DFT results

Lu6IrTe2 (space group P-62m)
functional: DFT-HSE06
volume per atom: 25 Å³ per atom

ScNiAl$_5$ (space group No. 123)
functional: DFT-PBEsol
volume per atom: 16 Å³ per atom

V$_{10}$CuAu (space group No. 12)
functional: DFT-r2SCAN
volume per atom: 13 Å³ per atom

In$_3$AlGaP$_2$As$_3$ (space group No. 6)
functional: DFT-HSE06
volume per atom: 25 Å³ per atom

Mg$_2$SSe (space group No. 59)
functional: SevenNet-0 (machine-learned potential)
volume per atom: 19 Å³ per atom

La$_2$PbO$_5$ (space group No. 55)
functional: DFT-PBEsol
volume per atom: 14 Å³ per atom

LiRaFeF$_6$ (space group No. 149)
functional: DFT-r2SCAN
volume per atom: 15 Å³ per atom

V$_4$Pd$_3$AuNi$_{16}$ (space group No. 215)
functional: PET-OMat-S (machine-learned potential)
volume per atom: 12 Å³ per atom

VNiSi (space group No. 62)
functional: PET-OMat-S (machine-learned potential)
volume per atom: 12 Å³ per atom

AgCu$_2$AsSe$_4$ (space group No. 42)
functional: DFT-r2SCAN
volume per atom: 23 Å³ per atom

Zr$_2$O (space group No. 136)
functional: DFT-PBEsol
volume per atom: 16 Å³ per atom

BaAu$_3$Tl$_3$ (space group No. 59)
functional: DFT-HSE06
volume per atom: 26 Å³ per atom

black orthorhombic CsPbI$_3$
functional: DFT-r2SCAN
volume per atom: 47 Å³ per atom
experimental value: volume = 47.46 Å³/atom (295 K, diffraction)

Ag$_6$SbAsO$_8$ (space group No. 195)
functional: DFT (LDA)
volume per atom: 14 Å³ per atom

CrSi (space group No. 129)
functional: DFT-r2SCAN
volume per atom: 12 Å³ per atom
experimental value: CrSi (P213): volume = 12.33 Å³/atom (diffraction)

Mg2YAu (space group Cmcm)
functional: PET-OMAD-S (machine-learned potential)
volume per atom: 22 Å³ per atom

CsCl-type YbIr
functional: PET-OMat-S (machine-learned potential)
volume per atom: 19 Å³ per atom
experimental value: volume = 18.73 Å³/atom (diffraction)

NaAgTeI$_6$ (space group No. 146)
functional: r2SCAN+rVV10
volume per atom: 37 Å³ per atom

Ca$_3$Pd (space group No. 62)
functional: DFT-PBEsol
volume per atom: 30 Å³ per atom

La$_3$Pd$_2$NiSn$_3$ (space group No. 189)
functional: r2SCAN+rVV10
volume per atom: 23 Å³ per atom

Co3NiCu3 (space group I4mm)
functional: DFT-PBEsol
volume per atom: 11 Å³ per atom

ScAuAg (space group No. 129)
functional: PET-OMat-S (machine-learned potential)
volume per atom: 19 Å³ per atom

Ti$_6$ZnAs$_2$ (space group No. 189)
functional: DFT-PBEsol
volume per atom: 16 Å³ per atom

ScBi$_3$O$_6$ (space group No. 14)
functional: SevenNet-l3i5 (machine-learned potential)
volume per atom: 15 Å³ per atom

Ag$_3$AuSn$_4$Sb$_4$ (space group No. 215)
functional: DFT-r2SCAN
volume per atom: 26 Å³ per atom

Co$_2$Cu$_2$Al (space group No. 139)
functional: DFT-PBEsol
volume per atom: 11 Å³ per atom

Ga$_6$P$_2$As$_3$Sb (space group No. 25)
functional: PET-OMat-S (machine-learned potential)
volume per atom: 24 Å³ per atom

Rb$_2$LiCoCl$_6$ (space group No. 164)
functional: DFT-PBEsol
volume per atom: 24 Å³ per atom

SbS$_2$ (space group No. 12)
functional: rev-vdW-DF2
volume per atom: 23 Å³ per atom

Nb3S (space group Pm-3n)
functional: DFT-r2SCAN
volume per atom: 16 Å³ per atom

BaSn$_2$O$_3$ (space group No. 74)
functional: DFT-PBEsol
volume per atom: 21 Å³ per atom

Ta$_2$VIr$_3$Rh$_3$Co$_3$ (space group No. 2)
functional: DFT-PBEsol
volume per atom: 13 Å³ per atom